DFT results

1. SrCdGe2As4 (space group P1): PET-OMat-S (machine-learned potential) volume 26.6 Å³ per atom
2. NbNi2 (space group Fd-3m): LAK density of states within about 0.2 eV of the Fermi level 1.660 states/eV per atom
3. PtMnBa2N (space group #123), under 4 GPa: r²SCAN+rVV10 volume 22.6 Å³ per atom
4. AlIn5P5Sb (space group #156), +2% strain along [1-100], no Poisson relaxation: GFN1-xTB (tight binding) energy relative to the unstrained cell 2.797 meV/atom, uniaxial stress, positive in tension 1.947 GPa
5. WYAs3 (space group #11), (001)-plane biaxial strain: -1%: r²SCAN energy relative to the unstrained cell 1.393 meV/atom, mean in-plane stress, positive in tension -0.692 GPa
6. LiNi4Hf (space group #216): r²SCAN Poisson's ratio (Hill average) 0.294, longitudinal speed of sound in a polycrystal 5.422 km/s, transverse speed of sound in a polycrystal 2.927 km/s, elastic Debye temperature 419.7 K
7. Pd4ZrHf2Ge2Si2 (space group #71): HSE formation energy -0.96 eV per atom
8. Bi2Te3-type In2Te3 (space group R-3m), +2.25% uniaxial strain along [11-20]: rVV10 volume 32.4 Å³ per atom [expt.: unstrained In2Te3 (F-43m): volume = 35.18 Å³/atom (diffraction)]
9. AgW6Se8 (space group #148): r²SCAN volume 21.1 Å³ per atom
10. RhLi2O3 (space group #71), same cell size and shape as Li2TaO3: GGA-PBEsol computed band gap 0.00 eV
11. GaZnCo2Pt2Hf2 (space group #115), under 4.5 GPa: r²SCAN (remark: doubtful) volume 14.8 Å³ per atom
12. NiLuSi (space group #109): r²SCAN bulk modulus 124 GPa
13. BiScO4 (space group #65): HSE mean electron effective mass 0.28 electron masses
14. IrRuMoO6 (space group #164), P-3m1-type order, 0% pairs of dissimilar atoms: GGA-PBEsol net magnetic moment 0.21 μB per atom
15. scheelite-type SmAsO4, (001)-plane biaxial strain: -0.8%: r²SCAN largest spin moment on one atom 4.930 μB, energy relative to the unstrained cell 1.393 meV/atom, mean in-plane stress, positive in tension -2.293 GPa
16. MgZnMo2O8 (space group P2), +2.25% shear strain between [010] and [001]: r²SCAN computed smallest direct gap 2.767 eV
17. Ta5W3 (space group R32), +2% uniaxial strain along [0001]: r²SCAN density of states within about 0.2 eV of the Fermi level 1.017 states/eV per atom
18. PNO2Cl6 (space group #12): r²SCAN+D3(BJ) (remark: doubtful: it includes the strain energy of another functional's geometry) formation energy -0.45 eV per atom
19. Ba2IrRhNb2F2 (space group P-4m2), on the lattice of Ba2IrRhSb2F2: r²SCAN density of states within about 0.2 eV of the Fermi level 1.002 states/eV per atom
20. Mg3Y4Ag (space group P4/mmm): r²SCAN computed band gap 0.00 eV
21. SnTi3 (space group #221), under biaxial strain of +2.4% in the (110) plane, other dimensions fixed: GGA-PBEsol computed band gap 0.00 eV
22. NbInO4 (space group #13), (001)-plane biaxial strain: -2%: DD-RSH-CAM computed smallest direct gap 6.120 eV
23. Hf4TiV (space group Amm2): HSE net magnetic moment 0.62 μB per atom
24. Zr2ScFe2Cu (space group I4mm): WC computed band gap 0.00 eV